Compound & Symmetry & Case & Method & Remark & Result & measured \\
\hline
zinc-blende cadmium(II) sulfide & - & +3% (111) biaxial strain & PBE & doubtful & average high-frequency dielectric constant 6.552; directionally averaged long-wavelength refractive index 2.560 & unstrained CdS (hawleyite, F-43m): refractive index 2.5 (at 589 nm); unstrained CdS (zincblende, F-43m): electronic permittivity 5.27 \\
In$_{2}$ClBr & #166 & - & PBEsol & doubtful & average high-frequency dielectric constant 6.936; directionally averaged long-wavelength refractive index 2.634 & - \\
PbSi$_{3}$C$_{4}$ & #156 & - & PBE & doubtful & average high-frequency dielectric constant 8.863 & - \\
Li$_{4}$BaSe$_{2}$I$_{2}$ & #123 & - & PBEsol & - & average high-frequency dielectric constant 4.125; directionally averaged long-wavelength refractive index 2.031 & - \\
4H-zinc(II) selenide & #186 & - & PBEsol & doubtful & average high-frequency dielectric constant 7.362; directionally averaged long-wavelength refractive index 2.713 & ZnSe (F-43m): refractive index 2.4 (at 2500 nm); ZnSe (cubic, F-43m): electronic permittivity 5.9 \\
Zn$_{4}$TeSe$_{3}$ & #215 & pressure: 4 GPa & PBE & doubtful & average high-frequency dielectric constant 7.783; directionally averaged long-wavelength refractive index 2.790 & - \\
cubic aluminum nitride & #216 & - & PBEsol & - & average high-frequency dielectric constant 4.652; directionally averaged long-wavelength refractive index 2.157; n$_{e}$ − n$_{o}$ 0.000 & electronic permittivity 4.2 (zinc blende); AlN (P63mc): refractive index 2.1 (infrared) \\
Ba$_{2}$OBr$_{2}$ & #65 & - & PBE & - & average high-frequency dielectric constant 3.670 & - \\
WMoS2Se2 & P-6m2 & - & PBEsol+D3(BJ)-ATM & doubtful & average high-frequency dielectric constant 13.71 & - \\
wurtzite AlSb & P63mc & +0.75% biaxial strain in the (0001) plane & LDA & doubtful & average high-frequency dielectric constant 11.69 & unstrained AlSb (zincblende, F-43m): electronic permittivity 9.88 (300 K) \\
RbAu (rubidium auride) & #221 & +2.25% (001) biaxial strain & r2SCAN & - & average high-frequency dielectric constant 4.844 & - \\
β-sodium disulfide & - & uniaxial strain ε = -1% along [0001] & PBE & doubtful & average high-frequency dielectric constant 4.094; directionally averaged long-wavelength refractive index 2.023 & - \\
cubic gallium(III) nitride & - & pressure: 8 GPa & PBEsol & - & average high-frequency dielectric constant 5.714 & GaN (zinc blende, F-43m) at ambient pressure: electronic permittivity 5.35 (single crystal, 300 K) \\
Hf$_{3}$SSe$_{5}$ & #156 & - & PBE+D3(BJ) & doubtful & average high-frequency dielectric constant 12.33; directionally averaged long-wavelength refractive index 3.511 & - \\
Al$_{3}$As$_{2}$Sb & #119 & - & PBE & doubtful & average high-frequency dielectric constant 10.56; directionally averaged long-wavelength refractive index 3.250 & - \\
ScInN$_{2}$ & #164 & under uniaxial strain of +2.4% in the [0001] direction, other dimensions fixed & PBE & doubtful & average high-frequency dielectric constant 10.63; directionally averaged long-wavelength refractive index 3.260 & - \\
CuAu-ordered GaInP$_{2}$ & #115 & +1.6% (001) biaxial strain & PBEsol & doubtful & average high-frequency dielectric constant 11.62 & - \\
Sc2InN3 & P-3m1 & -2% biaxial strain in the (10-10) plane & r2SCAN+D3(BJ) & - & average high-frequency dielectric constant 8.404; directionally averaged long-wavelength refractive index 2.899 & - \\
B2 rubidium iodide & - & - & PBEsol & - & average high-frequency dielectric constant 3.372; directionally averaged long-wavelength refractive index 1.836; n$_{e}$ − n$_{o}$ 0.000 & RbI (Fm-3m): electronic permittivity 2.6, refractive index 1.64 \\
SnGeO4 & Pnc2 & - & PBE & doubtful & average high-frequency dielectric constant 5.029; directionally averaged long-wavelength refractive index 2.243 & - \\
In$_{3}$Al$_{2}$BN$_{6}$ & #157 & uniaxial strain ε = +0.5% along [0001] & PBE & doubtful & average high-frequency dielectric constant 7.472; directionally averaged long-wavelength refractive index 2.733 & - \\
half-Heusler LiCdP & - & - & PBEsol & doubtful & average high-frequency dielectric constant 11.32; directionally averaged long-wavelength refractive index 3.365 & - \\
GeSi5N8 & I-4 & +4.5% biaxial strain in the (100) plane, other dimensions held & r2SCAN+D3(BJ)-ATM & - & average high-frequency dielectric constant 4.759; directionally averaged long-wavelength refractive index 2.182 & - \\
Ca$_{3}$CdO$_{4}$ & #65 & - & PBE+D3(BJ) & - & average high-frequency dielectric constant 4.221; directionally averaged long-wavelength refractive index 2.054 & - \\